Q: What does DFT-PBEsol give for Al4NP2As (Cm)?
A: The mean atomic volume is 18 Å3/atom.

Task: estimate the DFT (LDA) result for ThCr2Si2-type SrCo2Si2 (+1% (001) biaxial strain).
Answer: mean atomic volume 16 Å3/atom

Q: What does r²SCAN+D3(BJ)-ATM give for Ca2NbN3 (C2/c, monoclinic)?
A: The mean atomic volume is 15 Å3/atom.

Q: What does hybrid DFT (HSE06) give for Mn2CoGe (F-43m, cubic) (-2% (001) biaxial strain) (remark: doubtful: the run may have ended in a false, metastable or unconverged electronic or spin state)?
A: The mean atomic volume is 13 Å3/atom.

Task: estimate the r²SCAN+D3(BJ) result for Ru2Ga3 (I4/mmm).
Answer: mean atomic volume 14 Å3/atom

Task: estimate the PET-OMat-S (machine-learned potential) result for Li2AlIrO4 (P2/m, monoclinic).
Answer: mean atomic volume 9 Å3/atom

Q: What does DFT-PBEsol give for AlHfZn4 (P6/mmm, hexagonal)?
A: The mean atomic volume is 15 Å3/atom.

Q: What does AM05 give for CdZnS2 (R3m, rhombohedral) (uniaxial strain ε = -0.8% along [0001])?
A: The mean atomic volume is 22 Å3/atom.

Q: What does hybrid DFT (HSE06) give for NbMoCuAl3 (R3m, rhombohedral)?
A: The mean atomic volume is 14 Å3/atom.

Q: What does DFT-PBEsol give for Cu5Si (Cmmm)?
A: The mean atomic volume is 11 Å3/atom.

Task: estimate the DFT (r2SCAN) result for InGaZnO4 (R3m) (-1.5% uniaxial strain along [1-100]).
Answer: mean atomic volume 12 Å3/atom

Task: estimate the r²SCAN+rVV10 result for Mg4ZnS2Te3 (R3m, rhombohedral).
Answer: mean atomic volume 28 Å3/atom

Task: estimate the PET-OMat-S (machine-learned potential) result for Ti5Pt3 (P-4m2, tetragonal).
Answer: mean atomic volume 16 Å3/atom

Task: estimate the MS-PBEl result for WCo3Al2 (P4/mmm) (+1.5% biaxial strain in the (001) plane).
Answer: mean atomic volume 12 Å3/atom

Task: estimate the DFT (LDA) result for Pb5SnS5Se (P3m1, trigonal) (+3.6% (0001) biaxial strain).
Answer: mean atomic volume 26 Å3/atom

Experiment gives unstrained MgV2O6 (C2/m) a volume of 11.28 Å³/atom (diffraction).
Q: What does MACE-MPA-0 (machine-learned potential) give for MgV2O6 (C2/m) (-2.4% uniaxial strain along [100]) (remark: doubtful: a label or description may not fit the structure that was computed)?
A: The mean atomic volume is 14 Å3/atom.

Q: What does DFT (r2SCAN) give for La2Ag (I4/mmm, tetragonal)?
A: The mean atomic volume is 31 Å3/atom.

Q: What does hybrid DFT (HSE06) give for InGa5NPAs4 (Pmm2)?
A: The mean atomic volume is 21 Å3/atom.

Task: estimate the WC result for BaSrO2 (Pbcm, orthorhombic) (2/2 superlattice).
Answer: mean atomic volume 18 Å3/atom

Task: estimate the BEEF-vdW result for VIn3O4Cl4 (Fmm2).
Answer: mean atomic volume 20 Å3/atom

Q: What does DFT (LDA) give for RhCu2In (P4/mmm) (-1.2% uniaxial strain along [001])?
A: The mean atomic volume is 14 Å3/atom.

Q: What does PET-MAD-S 1.6 (machine-learned potential) give for MgB2C2 (Pnnm, orthorhombic) (at a pressure of 20 GPa)?
A: The mean atomic volume is 8 Å3/atom.

Task: estimate the DFT (r2SCAN) result for RbCdInF6 (P312, trigonal).
Answer: mean atomic volume 19 Å3/atom

Task: estimate the DFT-PBEsol result for AuCuS (Cmcm, orthorhombic).
Answer: mean atomic volume 18 Å3/atom

Q: What does DFT-PBEsol give for CuNiZn2 (P4/mmm)?
A: The mean atomic volume is 12 Å3/atom.

Task: estimate the vdW-DF3-opt2 result for Sn2TiS2Se4 (P3m1, trigonal).
Answer: mean atomic volume 24 Å3/atom

Task: estimate the PET-MAD-S 1.6 (machine-learned potential) result for CuAlSiSe4 (I-4, tetragonal).
Answer: mean atomic volume 23 Å3/atom

Task: estimate the DFT (LDA) result for RhPdAg4 (Pmmm, orthorhombic).
Answer: mean atomic volume 15 Å3/atom

Task: estimate the SevenNet-l3i5 (machine-learned potential) result for CuRh2Pt (I-4m2, tetragonal).
Answer: mean atomic volume 14 Å3/atom

Task: estimate the MACE-MPA-0 (machine-learned potential) result for η-Hf3N2 (R-3m, rhombohedral).
Answer: mean atomic volume 14 Å3/atom

Task: estimate the MACE-MPA-0 (machine-learned potential) result for BaNi2Ga2 (C2/m, monoclinic).
Answer: mean atomic volume 22 Å3/atom

Task: estimate the DFT-PBEsol result for IrIn2 (C2/m).
Answer: mean atomic volume 20 Å3/atom